First-principles data

[DFT (PBEsol)] Ba8S15Sn4 [Pca21, no. 29]: volume = 28.0 Å³ per atom
[vdW-DF3-opt2] AsCu4KS4 [P21, no. 4]: volume = 19.2 Å³ per atom [observed: volume 19.65 Å³/atom (293 K, diffraction)]
[revPBE+D3] fluorite CdF2 [Fm-3m, no. 225]: bulk modulus B0 = 92 GPa [observed: bulk modulus 106 GPa]
[r²SCAN+D4] alpha-KHF2 [I4/mcm] (remark: the highest polar mode's): frequency of the q = 0 transverse optical mode = 1370 cm⁻¹
[revPBE] Ge2Hf3 [P4/mbm, no. 127]: volume = 19.3 Å³ per atom
[HSE06+D3] AgI3O9Pd [P-1, no. 2]: ΔHf = -0.23 eV/atom
[RPA] B2 IrSc, on the r2SCAN structure: binding energy per atom relative to free atoms = 6.67 eV/atom
[hybrid DFT (HSE06)] cubic O3Y2: polycrystalline shear modulus G = 68.2 GPa, aggregate Young's modulus = 177 GPa, Poisson coefficient ν in the isotropic approximation = 0.301, elastic stiffness coefficient c11 = 226 GPa, elastic stiffness coefficient c12 = 111 GPa, elastic stiffness coefficient c13 = 111 GPa [observed: shear modulus 66.3 GPa (cubic), Young's modulus 172 GPa (ceramic, 298 K), Poisson's ratio 0.3, C11 223.6 GPa (single crystal, 295 K, Brillouin spectroscopy), C12 112 GPa (cubic)]
[HSE06+D3] CaI2 [P-3m1, no. 164]: calculated band gap Eg = 4.36 eV [observed: band gap 6.0 eV]
[PBE+D3] L12 Rh3Ta [Pm-3m, no. 221]: volume = 14.3 Å³ per atom [observed: volume 14.38 Å³/atom (diffraction)]
[MACE-MPA-0 (a learned potential that was trained on PBE), at its own relaxed structure and not DFT's] B3 BeS: ΔHf = -1.07 eV/atom [observed: formation enthalpy -56 kcal/mol (zincblende, 298.15 K, solution calorimetry)]
[r²SCAN+D4] Pb3Y5 [P63/mcm, no. 193]: ΔHf = -0.75 eV/atom [observed: formation enthalpy -535.2 kJ/mol (direct isoperibol calorimetry)]
[rVV10] AuI [P42/ncm, no. 138]: volume = 33.2 Å³ per atom [observed: volume 32.48 Å³/atom (diffraction)]
[r²SCAN0] HfAu [P4/nmm]: unit-cell edge length a = 3.479 angstrom, lattice constant c = 6.350 angstrom [observed: a = 3.46 Å (TiCu type (B11))]
[BLYP] Au [Fm-3m]: elastic stiffness coefficient c33 = 110 GPa, elastic stiffness coefficient c44 = 7.7 GPa, elastic stiffness coefficient c66 = 7.7 GPa [observed: C44 40 GPa (single crystal)]
[vdW-DF2] Ni2Si [Pnma, no. 62] (remark: it relaxed far from the starting structure): elastic stiffness coefficient c33 = 249 GPa, elastic stiffness coefficient c44 = 52.1 GPa, elastic stiffness coefficient c66 = 76.1 GPa